First-principles data

Calculations on cubic SrTiO3 (Pm-3m) (+2.4% biaxial strain in the (001) plane, other dimensions held) with DFT (PBE) (remark: without LO-TO splitting) yield a highest zone-center phonon of 483 cm⁻¹. Measurements on unstrained SrTiO3 (cubic perovskite, Pm-3m) find a highest zone-centre phonon of 546 cm⁻¹ (earlier experimental reports).
Calculations on PbAl₂ZrO₆ (P3̄m1) with DFT (PBE) yield a calculated band gap of 0.84 eV.
With DFT (PBE), we obtain for ordered Hf₀.₆Zr₀.₄N (R3̄m) (-2% biaxial strain in the (0001) plane) a density of states within about 0.2 eV of the Fermi level of 0.327 states/eV per atom, an energy relative to the unstrained cell of 13.62 meV/atom and a mean in-plane stress, positive in tension of -9.360 GPa.
With EAM (force field), we obtain for WAl₅ (P6₃22) a volume of 16.9 Å³ per atom.
Calculations on InZn₃ (Pmm2) with DFT (PBE) yield a volume of 19.0 Å³ per atom.
Calculations on alpha-elemental tin (Fd3̄m) with CHGNet 0.3.0 (machine-learned potential) (remark: without LO-TO splitting) yield a highest zone-center phonon of 137 cm⁻¹. Measurements on Sn (alpha-Sn, diamond structure, Fd-3m) find a highest zone-centre phonon of 197 cm⁻¹ (film, Raman spectroscopy).
Calculations on CrPtS₄ (P2/m) (+0.75% uniaxial strain along [001]) with rev-vdW-DF2 yield a longest distance from S to its first shell of neighbours of 2.414 Å and a mean transverse strain of -0.242 %.
With GFN1-xTB (tight binding), we obtain for ordered Sn₀.₁₂₅Ge₀.₁₂₅Si₀.₇₅ (R3m) (+3.6% biaxial strain in the (0001) plane) a volume of 24.3 Å³ per atom.
Calculations on PbCaZr₂O₆ (I4̄2m) with SCAN (remark: doubtful: it includes the strain energy of another functional's geometry) yield a formation energy of -3.18 eV per atom.
With vdW-DF-C09, we obtain for ordered Hf₀.₅Zr₀.₅WMo (Imm2) (+1.5% biaxial strain in the (001) plane) a volume of 18.2 Å³ per atom.
With DFT-LDA, we obtain for MnFeCo₂ (Imm2) a magnetic moment of 2.24 μB per atom.
Calculations on ZnO (zinc(II) oxide) (P4/nmm) with DFT-LDA (remark: doubtful) yield a density of states within about 0.2 eV of the Fermi level of 0.056 states/eV per atom.